Calculated properties

Crystal; Symmetry; Case; expt.; Functional; Remark; Result
triclinic SO2 (sulfur dioxide); P1; at 0.5 gigapascals; -; rVV10; -; theoretical minimum vertical band gap 2.799 eV
KNaTl2I4; P2/m; +3% uniaxial strain along [100], other dimensions held; -; GW (G₀W₀@r2SCAN); -; theoretical minimum vertical band gap 4.511 eV
cubic Mg4SnGeO8; F-43m; -; -; r2SCAN; -; theoretical minimum vertical band gap 3.382 eV
BaPtS6; P-1; -; -; HSE06; -; theoretical minimum vertical band gap 2.410 eV
rhombohedral InGaN2; R3m; at 16 gigapascals; In0.5Ga0.5N (alloy, wurtzite, P63mc): band gap 1.75 eV (film, 295 K, optical absorption); PBE0-1/3; -; theoretical minimum vertical band gap 2.932 eV
tetragonal GeSi3; I-42d; -1.5% [100] uniaxial strain; -; HSE06; -; "theoretical minimum vertical band gap 1.134 eV; total energy per atom referenced to zero strain 1.856 meV atom⁻¹; longitudinal stress in uniaxial tension (+) or compression (−) -1.890 GPa"
MgCu2HfTe4; I-42m; -1% biaxial strain in the (001) plane; -; HSE06; -; theoretical minimum vertical band gap 1.773 eV
CuAsS2; Pnma; -; -; HISS; -; theoretical minimum vertical band gap 1.503 eV
orthorhombic Ag2Te (silver telluride); P212121; -; -; HSE06; -; theoretical minimum vertical band gap 0.497 eV
tetragonal BeSe (beryllium selenide); P42/mnm; +2% axial strain along [001] at fixed cross-section; unstrained BeSe (zincblende, F-43m): smallest direct gap 5.5 eV (direct gap at zone centre); PBEsol; -; theoretical minimum vertical band gap 3.061 eV
GaAlB2N4; R3m; -; -; PBEsol; -; theoretical minimum vertical band gap 3.518 eV
Sn3S5Se; P31m; +0.75% biaxial strain in the (0001) plane; -; TASK; -; theoretical minimum vertical band gap 2.184 eV
cubic ScAuGe; F-43m; using the ScAuSn cell parameters; -; TASK; -; theoretical minimum vertical band gap 0.280 eV
monoclinic PdSiS3; C2/m; -0.75% [010] uniaxial strain; -; HSE06; -; theoretical minimum vertical band gap 2.579 eV
monoclinic Au2SiS3; Cc; -; -; r2SCAN-L; -; theoretical minimum vertical band gap 2.094 eV
scheelite-type CaMoO4; I41/a; +2% biaxial strain in the (110) plane; unstrained CaMoO4 (I41/a): band gap 3.87 eV (powder, optical band gap); HSE06; -; theoretical minimum vertical band gap 4.823 eV
tetragonal Cs2PdH2; I4/mmm; -; -; sX-LDA; -; "theoretical minimum vertical band gap 1.819 eV; hole eff. mass (directional harmonic avg.) 1.253 m_e"
monoclinic Ge3SiO8; P2/m; -; -; PBEsol; -; theoretical minimum vertical band gap 2.205 eV
orthorhombic V2MoO8; Cmm2; -2% (001) biaxial strain; -; GLLB-SC; -; theoretical minimum vertical band gap 2.997 eV
hexagonal YScCO; P63mc; -; -; HSE06; -; "theoretical minimum vertical band gap 2.163 eV; hole eff. mass (directional harmonic avg.) 1.099 m_e; VRH shear modulus G 71.30 GPa; Young's modulus E in the Hill approximation 183.4 GPa; stiffness matrix element C11 239.3 GPa; stiffness matrix element C12 89.20 GPa"
rock-salt calcium oxide; Fm-3m; +4.5% [110]/[001] shear strain; unstrained CaO (NaCl type, Fm-3m): smallest direct gap 6.88 eV (single crystal, 2 K, direct gap at X point); HSE06; -; theoretical minimum vertical band gap 5.592 eV
trigonal Zr2SnPtSe8; P3m1; -; -; LDA; doubtful: the gap is so narrow that the bands may be crossed or inverted; theoretical minimum vertical band gap 0.833 eV
rhombohedral La3Au3Bi2SbH3; R3; -; -; HSE06; -; theoretical minimum vertical band gap 0.867 eV
monoclinic ScS2; C2/m; using the LuS2 cell parameters; -; HSE06; -; theoretical minimum vertical band gap 2.701 eV